Computed values

Zn2CdSe3 (space group Cc), point defect I(Se) (site 3 of 3), 1 out of 18 / r2SCAN / lattice parameter a 7.198 Å / cell parameter along the b axis 12.52 Å / c-axis length 7.139 Å / mean distance between the dopant and its 4 nearest neighbours 2.905 Å / change in average atomic volume 2.891 %
Nb2TaSi2 (space group P4/mbm) / PBEsol / near-Fermi-level density of states (DOS, window half-width ≈ 0.2 eV) 0.615 states/eV per atom / Hill shear modulus 125.2 GPa / E_Hill 313.8 GPa / elastic stiffness coefficient c11 380.0 GPa / elastic stiffness coefficient c12 145.8 GPa / elastic stiffness coefficient c13 137.8 GPa
TaOI2 (space group C2/m), two-dimensional structure, 1-layer-thick film / r2SCAN+D3(BJ) / energy of cleavage 0.26 J/m^2
Al2CuPt3 (space group P4/mmm), (110) facet, 4.0 Å slab / r2SCAN / surface energy per unit area 1.68 J/m^2
AuInTe2 (space group P21), Se substituting for Te (4-fold site), 1 in 16 / HSE06 (remark: doubtful: it includes the strain energy of another functional's geometry) / substitutional energy -0.17 eV
D024 TiPd3 (space group P63/mmc) / r2SCAN+SOC / atomic volume 14.8 A^3/atom; vs experiment: TiPd3 (Pm-3m): volume = 13.94 Å³/atom (diffraction)
Mn3Ge2 (space group R-3m) / PBEsol+DMFT / largest lasting magnetic moment of any d shell in the paramagnetic regime 2.286 Bohr magnetons / maximum short-time (τ = 0) d-shell moment 2.850 Bohr magnetons
ordered AlP0.6Sb0.4 (space group Imm2) / r2SCAN / atomic volume 23.7 A^3/atom
ordered CdS0.6Se0.4 (space group Cm), point defect Te(S) (site 1 of 2), 1 out of 9 / r2SCAN+rVV10 / substitutional energy 0.80 eV
CuAsSe2 (space group Pna21) / HSE06 / atomic volume 24.3 A^3/atom
NaZnAsO4 (space group I-4), (100) surface, 5.1 Å film / PBEsol / electron affinity (EA) 3.01 eV
Ga2Ni4Sr (space group I4/mcm) / PBEsol / near-Fermi-level density of states (DOS, window half-width ≈ 0.4 eV) 0.803 states/eV per atom / Hill shear modulus 33.66 GPa / E_Hill 92.40 GPa / elastic stiffness coefficient c11 187.1 GPa / elastic stiffness coefficient c12 72.71 GPa / elastic stiffness coefficient c13 86.51 GPa
FePO4 (space group C2221), Co substituting for Fe, 1 in 4 / SCAN (remark: not the ground state) / calculated largest gap near EF 0.780 eV / calculated highest occupied to lowest unoccupied eigenvalue gap 0.780 eV
TaW5Mo6 (space group Immm), neutral Mo-on-W antisite (site 2 of 3), 24-atom cell / r2SCAN+SOC / near-Fermi-level density of states (DOS, window half-width ≈ 0.4 eV) 0.443 states/eV per atom
BiGdO3 (space group Cm) / M06-2X / calculated largest gap near EF 6.126 eV / calculated highest occupied to lowest unoccupied eigenvalue gap 6.126 eV / maximum local spin moment 6.854 Bohr magnetons; vs experiment: BiGdO3 (fluorite-type cubic, Fm-3m): band gap = 2.25 eV (powder, UV-Vis diffuse reflectance)
Ni4Co3Fe2 (space group C2/m) / PBEsol / near-Fermi-level density of states (DOS, window half-width ≈ 0.2 eV) 0.998 states/eV per atom / spin polarization near the Fermi level -65.08 % / Hill shear modulus 97.91 GPa / E_Hill 256.7 GPa / maximum local spin moment 2.625 Bohr magnetons / Poisson's ratio (Hill) 0.311
PtFr2H4 (space group I4/mmm) / HSE06 / calculated largest gap near EF 3.188 eV / calculated highest occupied to lowest unoccupied eigenvalue gap 3.188 eV
GaIn2Sb3 (space group C2/m) / HSE06 / atomic volume 26.5 A^3/atom
InZn3Cu4La2 (space group P-4m2), neutral point defect v(Cu) (site 2 of 3), 30-atom simulation cell / BEEF-vdW / near-Fermi-level density of states (DOS, window half-width ≈ 0.4 eV) 0.700 states/eV per atom
Nb2Te3 (space group P21/m), (010) facet, 3.6 Å slab / optPBE-vdW (remark: doubtful: the gap is so narrow that the bands may be crossed or inverted) / calculated lowest direct bandgap 0.054 eV
Hg2V2O7 (space group C2/m) / PBEsol / atomic volume 14.6 A^3/atom; vs experiment: Hg2V2O7 (Pnma): volume = 12.73 Å³/atom (diffraction)
In3PtY4 (space group P4/mmm), (110) facet, 12.5 Å slab / r2SCAN+SOC / WF 3.50 eV
Y2C, (11-20) slab, thickness ≈ 7 Å, Lu substituted for the outermost Y / r2SCAN+SOC / WF 2.93 eV
Ag4Au5 (space group I4/mmm) / vdW-DF3-opt2 / near-Fermi-level density of states (DOS, window half-width ≈ 0.4 eV) 0.282 states/eV per atom